Calculated properties

BaInI2Cl (P-6m2) was studied in r2SCANh, where its magnetic moment equals 0.00 μ_B/atom. L12 Mg₃In was studied in r2SCAN, where its bulk elastic modulus equals 45 GPa. K₇Ni₂Cl₄F₇ (I4/mmm) was studied in r2SCAN, where its formation energy from the elements equals -2.48 eV atom⁻¹. NdRhPd5Pb (Immm) was studied in the learned potential PET-OMat, at its own relaxed structure and not DFT's, where its equilibrium volume predicted by a machine-learned interatomic potential equals 17.67 A^3/atom, its formation energy ΔE_f with structures relaxed and evaluated by a machine-learned interatomic potential equals -0.405 eV atom⁻¹ and its MLIP energy above competing phases (MLIP-relaxed structures) equals 89 meV atom⁻¹. NaMnCl3 (R-3) was studied in r2SCAN+U+rVV10 fit to orders, Monte Carlo, where its antiferromagnetic ordering temperature T_N by total-energy mapping equals 10 K. As measured, it has a Néel temperature of 6.3 K (by magnetic susceptibility). Within r2SCAN+rVV10, K₃La₃Te₂S₄ (P3̄m1) is found to have a decomposition energy ΔE_d (compound minus competing phases) of 25 meV atom⁻¹ and a cohesive energy of the solid of 4.76 eV atom⁻¹. Within r2SCAN, Ba2AuP (Cmcm) is found to have a volume per atom of 30.8 A^3/atom. In₂ThF₆ (P1) was studied in HSE06, where its formation energy from the elements equals -3.13 eV atom⁻¹.